ordered Mg0.5Zn0.5O (#156), -0.75% biaxial strain in the (11-20) plane | PBE | volume: 12.2 Å³/atom
YHf2V (Pmm2) | PBE | volume: 22.4 Å³/atom
ordered TaReSe0.5Te3.5 (#156) | rVV10 | volume: 26.8 Å³/atom
ZrHf2Cr3N6 (#38) | SevenNet-0 (machine-learned potential) | volume: 10.5 Å³/atom
InBAl2N4 (#8) | PET-OMAD-S (machine-learned potential) | volume: 10.3 Å³/atom
Ni3Co (#65) | MEAM (force field) | volume: 11.0 Å³/atom
InCuAg2 (#156), at 4 GPa | PET-OMAD-S (machine-learned potential) | volume: 16.5 Å³/atom
AlB6P7 (#42) | PBE+D3(BJ) | volume: 16.3 Å³/atom
SnGeSeTe (R3m), +3% uniaxial strain along [0001] | r²SCAN | volume: 28.8 Å³/atom
MnP-type platinum monogermanide (#62), +1% biaxial strain in the (001) plane | PBE | volume: 17.2 Å³/atom [experimental value: unstrained PtGe (Pnma): volume = 16.14 Å³/atom (diffraction)]
TiSr2N2F2 (#139), at 10 GPa | PBEsol | volume: 13.5 Å³/atom
ordered InSb0.2As0.8 (#119) | vdW-DF | volume: 32.9 Å³/atom
Ge2Si (#139) | PET-OMAD-S (machine-learned potential) | volume: 17.1 Å³/atom
ordered Ga0.5Al0.5P (#160), +3% biaxial strain in the (0001) plane | PW91 | volume: 22.0 Å³/atom
ordered W0.25Mo0.75Se2 (#187) | PET-MAD-S 1.6+D3(BJ) (machine-learned potential) | volume: 20.7 Å³/atom
SnZnPd2La2 (#7), -2.4% biaxial strain in the (100) plane | PET-OMAD-S (machine-learned potential) | volume: 22.6 Å³/atom
Hf5CN4 (#166), -2.4% biaxial strain in the (0001) plane | PBEsol | volume: 11.3 Å³/atom
Pb7S4Se3 (#166), R-3m order with 43% unlike pairs | AM05 | volume: 27.0 Å³/atom
matlockite-type BaFCl (#129), +1% uniaxial strain along [110] | PBE | volume: 24.2 Å³/atom [experimental value: unstrained BaFCl (P4/nmm): volume = 23.25 Å³/atom (diffraction)]
fcc Ir (Fm-3m), at 4 GPa | MACE-MPA-0 (machine-learned potential) | volume: 14.2 Å³/atom [experimental value: Ir (Fm-3m) at ambient pressure: volume = 14.15 Å³/atom (diffraction)]
LiInO2 (lithium indate) (#129) | LDA | volume: 11.2 Å³/atom
ordered AlP0.2As0.8 (#82) | MACE-MPA-0 (machine-learned potential) | volume: 22.8 Å³/atom
szomolnokite (H2FeSO5) (C2/c) | PBEsol (remark: not the ground state) | volume: 10.1 Å³/atom [experimental value: volume = 10.12 Å³/atom (193 K, diffraction)]
V3Ga3N8 (#174) | r2SCAN+rVV10 | volume: 12.8 Å³/atom